rhombohedral CdGeIn₄O₈ (space group R3m); DFT-PBEsol; ρ 6.621 g cm⁻³; mean nearest-neighbour distance 2.081 angstrom; a-axis length 6.566 angstrom; cell parameter along the c axis 15.56 angstrom; average of the 7 shortest interatomic distances from the Cd site 2.722 angstrom
cubic Sr₃GeO₅ (space group P4̄3m), at 10 GPa; r2SCAN+D3(BJ); volume per atom 15.1 Å³ per atom
tetragonal InGa₂PBi₂ (space group I4̄m2); DFT-r2SCAN; ρ 6.573 g cm⁻³; mean nearest-neighbour distance 2.629 angstrom; a-axis length 4.341 angstrom; cell parameter along the c axis 18.86 angstrom; average of the 4 shortest interatomic distances from the Bi site 2.781 angstrom
hexagonal ScNi₂Al (space group P6₃/mmc); PBEsol+DMFT; largest lasting magnetic moment of any d shell in the paramagnetic regime 0.038 μ_B; maximum instantaneous local moment of a d shell 0.977 μ_B; ratio of the quasiparticle effective mass to the band mass 1.116
orthorhombic Al₂TaNbO₈ (space group Immm); r2SCAN-L; volume per atom 10.4 Å³ per atom
trigonal HfTaNbC₃ (space group P3m1), +2.4% (112̄0) biaxial strain, out-of-plane dimension fixed; HSEsol+SOC; average DOS within approximately ±0.2 eV of the Fermi level 0.231 states/eV per atom
Ta2AuAl (space group I4/mmm); SevenNet-l3i5 (machine-learned potential); lowest optical phonon frequency at Γ (imaginary shown as negative) 93.22 1/cm
TaNb2 (space group Cmmm); PET-MAD-S 1.6 (machine-learned potential); ΔH_f -0.01 eV atom⁻¹
orthorhombic Ag₂PbS₃ (space group Cmc2₁), in the unit cell of Ag₂GeS₃; DFT-r2SCAN (remark: doubtful: this method may have relaxed the cell to another structure than the given one; without LO-TO splitting); highest phonon wavenumber at q = 0 (without LO–TO splitting) 260 1/cm
WP2 (space group C2/m), -3% uniaxial strain along [100]; DFT-PBEsol; average DOS within approximately ±0.2 eV of the Fermi level 0.263 states/eV per atom; strain energy 17.52 meV/atom; uniaxial stress σ (positive in tension) -13.19 GPa
cubic BaZrO₃, -2% uniaxial deformation along [001]; rigid-ion Morse (force field); volume per atom 14.6 Å³ per atom; vs experiment: unstrained BaZrO3 (Pm-3m): volume 14.73 Å³/atom (diffraction)
tetragonal LaCuOTe (space group P4/nmm); SevenNet-0 (machine-learned potential); ΔH_f -1.93 eV atom⁻¹